With HSE06, we obtain for In3Ga2AlN6 in P2 a computed largest energy gap near the Fermi level of 1.856 eV and a computed energy separation between the highest filled and lowest empty states of 1.856 eV.
Calculations on Sn3S4Se2 in P3m1 with DD-PBE0 yield a computed largest energy gap near the Fermi level of 1.647 eV and a computed energy separation between the highest filled and lowest empty states of 1.647 eV.
Calculations on Si substituting for Al (next to 4 As) in Al3As2Sb in Pmn21 (1 in 12) with r2SCAN yield a computed largest energy gap near the Fermi level of 0.586 eV and a computed energy separation between the highest filled and lowest empty states of 0.000 eV.
With r2SCAN, we obtain for neutral O in an interstitial position (O_i) in La3CrAlS7 in P6_3 (calculated in a cell of 24 atoms) a computed largest energy gap near the Fermi level of 0.491 eV and a computed energy separation between the highest filled and lowest empty states of 0.477 eV.
Calculations on a Cl substitutional on Br (Cl_Br) (site 2 of 2) in Te2Br (ditellurium bromide) in Pnma (1 in every 16 substituted) with r2SCAN+rVV10 yield a computed largest energy gap near the Fermi level of 0.442 eV and a computed energy separation between the highest filled and lowest empty states of 0.442 eV. As measured, undoped Te2Br (phase not stated) has a band gap of 0.6 eV (single crystal, electrical conductivity vs temperature).
Calculations on a neutral S vacancy defect (Vac_S) in ordered Mg0.5Zn0.5S0.5Se0.5 in P6_3mc (calculated in a cell of 32 atoms) with GW (G0W0@r2SCAN) yield a computed largest energy gap near the Fermi level of 3.153 eV and a computed energy separation between the highest filled and lowest empty states of 3.153 eV.
Calculations on Ag2HgSnSTe3 in Cm with HSE06 yield a computed largest energy gap near the Fermi level of 0.403 eV and a computed energy separation between the highest filled and lowest empty states of 0.403 eV.
With HSEsol, we obtain for a neutral Rh vacancy in CdRh2O4 in Fd-3m (28-atom cell) (remark: doubtful: a hybrid seldom loses a moment, so this one has probably kept a false state from its start) a computed largest energy gap near the Fermi level of 0.891 eV, a computed energy separation between the highest filled and lowest empty states of 0.000 eV, a total magnetic moment per cell of 0.000 μB and a highest spin moment of any atom of 0.289 μB.
With HSE06, we obtain for a Bi substitutional on Te (Bi_Te) in SrLaAgS2Te in Cmcm (25% Bi-doped) (remark: doubtful: a missing or small moment may come from starting with too little spin, or none) a computed largest energy gap near the Fermi level of 0.735 eV, a total magnetic moment per cell of 0.000 μB and a highest spin moment of any atom of 0.000 μB.
With DD-r2SCANH, we obtain for an Ir substitutional on Al (Ir_Al) in zinc blende aluminum phosphide (1 in every 27 substituted) (remark: doubtful) a computed largest energy gap near the Fermi level of 0.465 eV, a computed energy separation between the highest filled and lowest empty states of 0.465 eV, a total magnetic moment per cell of 2 μB and a highest spin moment of any atom of 0.715 μB. In the lab, undoped AlP (F-43m) shows a band gap of 2.45 eV (300 K, indirect absorption edge).
With DD-r2SCANH, we obtain for a Cl substitutional on Te (Cl_Te) (site 1 of 3) in MgCd5Te6 in P-4m2 (1 in every 12 substituted) a computed largest energy gap near the Fermi level of 1.526 eV and a computed energy separation between the highest filled and lowest empty states of 0.000 eV.
With mBEEF, we obtain for a Li substitutional on As (Li_As) in CdAs2 (cadmium diarsenide) in I4_122 (1 in every 16 substituted) a computed largest energy gap near the Fermi level of 0.424 eV and a computed energy separation between the highest filled and lowest empty states of 0.424 eV. As measured, undoped CdAs2 (I4122) has a band gap of 1.0 eV (approximate value, crystalline).
Calculations on a Sn substitutional on Sb (Sn_Sb) (site 1 of 2) in FrRbSb3 in Fmmm (1 in every 18 substituted) with HSE06 yield a computed largest energy gap near the Fermi level of 0.347 eV, a computed energy separation between the highest filled and lowest empty states of 0.163 eV, a total magnetic moment per cell of 1 μB and a highest spin moment of any atom of 0.161 μB.
Calculations on rock salt gallium nitride with HSE06 yield a computed largest energy gap near the Fermi level of 1.898 eV and a computed energy separation between the highest filled and lowest empty states of 1.898 eV. In the lab, GaN (P63mc) shows a band gap of 3.3 eV (298 K).
Calculations on In2SnTeO8 in Cmmm with HSE06 yield a computed largest energy gap near the Fermi level of 2.445 eV and a computed energy separation between the highest filled and lowest empty states of 2.445 eV.
With HSE06+D3(BJ), we obtain for a neutral In-on-Ga antisite (In_Ga) (site 1 of 2) in In2GaSe2S in P3m1 (calculated in a cell of 36 atoms) a computed largest energy gap near the Fermi level of 1.417 eV and a computed energy separation between the highest filled and lowest empty states of 1.417 eV.
With r2SCANh, we obtain for a Mg substitutional on Be (Mg_Be) in chalcopyrite BeSiP2 (1 in every 16 substituted) a computed largest energy gap near the Fermi level of 1.964 eV and a computed energy separation between the highest filled and lowest empty states of 1.964 eV.
With r2SCAN+D3(BJ)-ATM, we obtain for Al4CO4 (aluminum tetraoxycarbide) in Cmc2_1 a computed largest energy gap near the Fermi level of 4.362 eV and a computed energy separation between the highest filled and lowest empty states of 4.362 eV.
With optB88-vdW, we obtain for a P substitutional on O (P_O) (site 2 of 2) in orthorhombic perovskite strontium zirconate in Pnma (8.33% P-doped) (remark: doubtful) a computed largest energy gap near the Fermi level of 1.056 eV.
With HSE06, we obtain for a C substitutional on N (C_N) (site 6 of 8) in ordered Sc0.5Ga0.125Al0.375N in Cm (1 in every 24 substituted) a computed largest energy gap near the Fermi level of 1.937 eV, a computed energy separation between the highest filled and lowest empty states of 1.937 eV, a total magnetic moment per cell of 1 μB and a highest spin moment of any atom of 0.542 μB.
Calculations on Pb5CdSe3Te3 in P3m1 with TASK yield a computed largest energy gap near the Fermi level of 1.434 eV and a computed energy separation between the highest filled and lowest empty states of 1.434 eV.
With GW (G0W0@r2SCAN), we obtain for AuSbOS in P21 a computed largest energy gap near the Fermi level of 2.195 eV and a computed energy separation between the highest filled and lowest empty states of 2.195 eV.
Calculations on a neutral Cd-on-Sn antisite (Cd_Sn) in Pb3CdSn2S6 in P-1 (calculated in a cell of 36 atoms) with r2SCAN yield a computed largest energy gap near the Fermi level of 0.631 eV and a computed energy separation between the highest filled and lowest empty states of 0.631 eV.
Calculations on Ca substituting for Ba in BaYCuSe3 in Cmcm (1 in 6) with r2SCAN yield a computed largest energy gap near the Fermi level of 1.242 eV and a computed energy separation between the highest filled and lowest empty states of 1.242 eV.